HISS gives MnZn₃O₄ [P4̄3m, no. 215] (remark: doubtful) a calculated energy band gap of 2.42 eV. DD-RSH-CAM predicts that Sc₄GeO₈ [C2/m, no. 12] has a calculated energy band gap of 6.75 eV. r2SCAN+rVV10 gives Mg2Zn3Se4Te [R3m] a CBM effective mass of 0.15 m0. hybrid DFT (HSE06) predicts that vanadium(III) sulfide (V₂S₃) [R3̄c, no. 167] (at 6 GPa) has an average volume per atom of 14.4 Å³/atom. DFT (r2SCAN) gives Mn4Fe2GeSi [P-4m2] (at 4 GPa) (remark: doubtful) a total magnetic moment per atom of 0.50 μ_B/atom. DFT (r2SCAN) predicts that famatinite-type Cu₃AsSe₄ ([110], [001] shear strain component = +3%) has a lowest q = 0 optical phonon frequency ν_opt (minus sign if imaginary) of 62.07 cm^-1. HISS gives Sc2CF2 [R-3m] a calculated energy band gap of 2.26 eV. DFT (r2SCAN) gives Hg₈S₅Te₃ [P3m1, no. 156] a density of 7.581 g cm⁻³, an average distance from each atom to its closest neighbor of 2.645 angstrom, a lattice parameter along the a axis of 4.361 angstrom, a unit cell dimension c of 28.56 angstrom and an average distance from the Hg site to its 4 nearest neighbors of 2.679 angstrom. MS-PBEl predicts that vacancy-ordered double perovskite cesium zirconium bromide has a calculated minimum vertical band gap of 3.295 eV. As measured, Cs2ZrBr6 (Fm-3m) has an optical gap of 3.76 eV (nanostructure, UV-visible absorption onset). WC predicts that MgHfAg₄ [Cmmm, no. 65] (at 6 GPa) has a calculated energy band gap of 0.00 eV. DFT (r2SCAN) gives Ca₄Cu₄SbAs₃ [I4mm, no. 107] (at 10 GPa) a lowest q = 0 optical phonon frequency ν_opt (minus sign if imaginary) of 75.31 cm^-1. PET-OMat-S+D3(BJ) (machine-learned potential) predicts that 2H-WSe2 [P63/mmc] (+0.75% biaxial strain in the (0001) plane) has a lowest q = 0 optical phonon frequency ν_opt (minus sign if imaginary) of 22.22 cm^-1. DFT (r2SCAN) gives TiCo₂In [Fm3̄m, no. 225] (remark: doubtful) a total magnetic moment per atom of 0.29 μ_B/atom. WC gives Ti₄Al₃ [P6/mmm, no. 191] ([11̄00], [0001] shear strain component = +4.5%) a N(E) within ~0.2 eV of EF of 0.609 states/eV per atom. CAM-B3LYP gives B₇P₂As₃Sb₂ [R3m, no. 160] (+3.6% biaxial strain parallel to (112̄0)) a calculated minimum vertical band gap of 4.481 eV, a total energy per atom referenced to zero strain of 39.32 meV per atom and a mean in-plane stress σ∥ (positive = tensile) of 11.48 GPa. PBEsol+SOC predicts that V₂Sn₃S₇Se₃ [P3m1, no. 156] has a calculated energy band gap of 0.00 eV. DFT (r2SCAN) gives LaNi3Cu2 [P6/mmm] (+2.4% biaxial strain in the (0001) plane, other dimensions held) an average distance from each atom to its closest neighbor of 2.553 angstrom, a shortest Cu–X distance (X in the first shell) of 2.466 angstrom and a d_max from Cu to its first coordination shell of 2.466 angstrom. r2SCAN+D3(BJ) gives AgAlSSe [Pm, no. 6] a ΔHf of -0.66 eV/atom. DFT (r2SCAN) predicts that In₂Al₃As₄Sb [R3m, no. 160] has a lattice parameter along the a axis of 4.207 angstrom, a unit cell dimension c of 51.49 angstrom, a density of 4.620 g cm⁻³ and an average distance from each atom to its closest neighbor of 2.508 angstrom. r2SCAN+rVV10 gives RbKIn₂PbSn [Imm2, no. 44] an excess enthalpy over a mechanical mixture of P4mm Rb₂In₂PbSn and P4mm K₂In₂PbSn of 1.778 meV per atom. rVV10 gives VPb₂Br₆ [C2/m, no. 12] a ΔHf of -1.14 eV/atom. CAM-B3LYP gives AgHg₂InSe₄ [I4̄2m, no. 121] an average volume per atom of 29.0 Å³/atom. PBEsol on HSE06 bands + spin-orbit coupling gives zincblende SiGe (at 3 GPa) an electron mobility averaged over all directions at 300 K of 975.2 cm2/V·s and a p-type carrier mobility at 300 K (orientational average) of 1487 cm2/V·s. HISS predicts that PbN₃Cl [P2₁/m, no. 11] has a calculated minimum vertical band gap of 4.208 eV.